Computed values

Compound & Space group & System & lab value & Method & Remark & Result \\
\hline
Al3CuMo4 & P3m1 & - & - & HSE06 & - & D(E) averaged from about 0.2 eV below to about 0.2 eV above EF 0.563 states/eV per atom \\
Lu3Ca & P-6m2 & - & - & r2SCAN & - & D(E) averaged from about 0.2 eV below to about 0.2 eV above EF 1.428 states/eV per atom; mean magnitude of the group velocity on the Fermi surface 1.462 10⁵ m/s; free-carrier plasma energy averaged over all directions 1.756 eV; c-axis Drude plasma frequency 1.283 eV; orientation-averaged ρλ product 34.59 10⁻¹⁶ Ω m²; basal-plane ρλ 30.39 10⁻¹⁶ Ω m² \\
CdZn4O5 & C2/m & - & - & MACE-MPA-0 (machine-learned potential) & - & VRH shear modulus G 52.17 GPa; isotropic Young's modulus in the Voigt–Reuss–Hill (VRH) scheme 140.7 GPa; ν_VRH 0.349; longitudinal sound velocity vl (polycrystalline) 5.687 km/s; vt (polycrystal) 2.742 km/s; ΘD (elastic) 414.3 K \\
Zr4AsO2S & P-6m2 & - & - & PBEsol & - & c33 258.4 GPa; c44 97.06 GPa; ν_VRH 0.341; longitudinal sound velocity vl (polycrystalline) 5.931 km/s; vt (polycrystal) 2.916 km/s; ΘD (elastic) 395.7 K \\
chalcopyrite CuInS2 & I-42d & - & band gap = 1.54 eV (direct) & SCAN0 & - & calculated E_gap 2.01 eV \\
GaIn2NaI4 & P2/m & under uniaxial strain of +1.5% in the [001] direction & - & rev-vdW-DF2 & - & strain energy per atom 0.351 meV/atom; applied uniaxial stress (σ > 0 for tension) 0.200 GPa \\
strontium monogermanide (SrGe) & P21/m & - & SrGe (Cmcm): volume = 28.46 Å³/atom (diffraction) & LDA & - & atomic volume 27.1 Å³ per atom \\
VYSe4 & I41/amd & - & - & r2SCAN & - & formation enthalpy -1.20 eV per atom \\
PdMoZrHf & P4mm & - & - & WC & - & D(E) averaged from about 0.2 eV below to about 0.2 eV above EF 0.671 states/eV per atom; mean magnitude of the group velocity on the Fermi surface 3.869 10⁵ m/s \\
VZr2Si2 & P4/mbm & - & - & PBEsol & - & minimum optical phonon frequency ω_min at the Γ point (imaginary modes negative) 112.2 1/cm; phonon contribution to the basal-plane electrical resistivity at 300 K 17.69 uOhm cm; phonon-limited resistivity along the c axis at 300 K 27.41 uOhm cm; electron-phonon coupling parameter 0.174; electron mean free path at 300 K 9.405 nm \\
LaSeS & Cm & - & - & PBEsol & - & direction-averaged optical dielectric constant 7.103; polarization-averaged long-wavelength refractive index 2.665 \\
Zn3Pt2Sr & P6/mmm & [11-20], [1-100] shear strain component = +3.38% & - & HSE06 & - & calculated E_gap 0.00 eV \\
MoV3S5Se3 & P3m1 & keeping the W3MoS5Se3 lattice & - & r²SCAN+D3(BJ) & - & D(E) averaged from about 0.4 eV below to about 0.4 eV above EF 0.191 states/eV per atom; spin polarization near EF -49.33 %; largest on-site spin moment 0.983 μ_B \\
10H-zinc sulfide & - & (11-20) plane strained biaxially by -1.5% & unstrained ZnS (phase not stated): band gap = 3.6 eV (bulk) & DD-r²SCANH & - & calculated E_gap 4.00 eV \\
Pb3SnO6 & R-3 & - & - & LDA & - & atomic volume 13.8 Å³ per atom \\
WMo2 & P-1 & +3% biaxial strain in the (010) plane & - & optB88-vdW & - & D(E) averaged from about 0.2 eV below to about 0.2 eV above EF 0.622 states/eV per atom \\
alarsite (aluminum arsenate) & - & - & refractive index = 1.596 (trigonal, at 589.6 nm) & HSE06+BSE & - & EB of the lowest-lying direct exciton 1.507 eV; E_opt (first bright exciton) 5.316 eV; RI at 589 nm (incl. excitons) 1.660 \\
Cu2BeBr4 & I-42m & - & - & PBEsol & - & c13 26.90 GPa; c33 45.21 GPa; c44 20.95 GPa; ν_VRH 0.302; longitudinal sound velocity vl (polycrystalline) 3.175 km/s; vt (polycrystal) 1.690 km/s \\
Sc2Pd3Sn2 & R3m & - & - & PBEsol & - & c33 185.7 GPa; c44 36.45 GPa; ν_VRH 0.366; longitudinal sound velocity vl (polycrystalline) 4.532 km/s; vt (polycrystal) 2.083 km/s; ΘD (elastic) 263.0 K \\
La2Pd2PBiO2 & P4mm & - & - & LDA & - & D(E) averaged from about 0.2 eV below to about 0.2 eV above EF 0.510 states/eV per atom \\
IrFeLaSi2 & I-4m2 & - & - & r2SCAN & - & formation enthalpy -0.79 eV per atom \\
ScYRb2S4 & P-3m1 & - & - & GW (G₀W₀@r²SCAN) & - & calculated Eg^dir 4.539 eV \\
InAl3P3Sb & Pmm2 & - & - & PBEsol & - & minimum optical phonon frequency ω_min at the Γ point (imaginary modes negative) 60.93 1/cm \\
ordered In0.5Ga0.5AsO4 & P-1 & - & - & r2SCAN & - & formation enthalpy -1.54 eV per atom \\
Mg2STe & R3m & - & - & PBEsol & - & calculated E_gap 1.38 eV \\
PbSn2In3Sb3 & R3 & - & - & r2SCAN & - & crystallographic density Dx 7.144 g/cc; ⟨dNN⟩ 3.016 Å; unit-cell edge length a 7.503 Å; lattice parameter c 16.51 Å; mean Sn–neighbor distance (6 nearest neighbors) 3.093 Å; mean Pb–neighbor distance (6 nearest neighbors) 3.185 Å \\
ordered BiSe0.5S0.5 & R3m & - & - & GAM & - & D(E) averaged from about 0.2 eV below to about 0.2 eV above EF 0.457 states/eV per atom; mean magnitude of the group velocity on the Fermi surface 5.448 10⁵ m/s \\
Ag2MgSnS3Se & Cm & - & - & r²SCAN0 & - & calculated Eg^dir 2.460 eV \\
Rh3La2Ge & R-3m & -4.5% biaxial (0001) strain at constant perpendicular cell length & - & HSE06 & without LO-TO splitting & maximum zone-center phonon frequency (no LO-TO splitting) 305 1/cm \\
AlB4N3P2 & R3m & (0001) plane strained biaxially by -1% & - & PBEsol & - & minimum optical phonon frequency ω_min at the Γ point (imaginary modes negative) 151.6 1/cm \\
SnCuAg2 & Pmmm & - & - & PBEsol & without LO-TO splitting & maximum zone-center phonon frequency (no LO-TO splitting) 167 1/cm \\
SnAu3Sr2 & R-3m & - & - & r²SCAN+D3(BJ)-ATM+SOC & - & D(E) averaged from about 0.2 eV below to about 0.2 eV above EF 0.407 states/eV per atom \\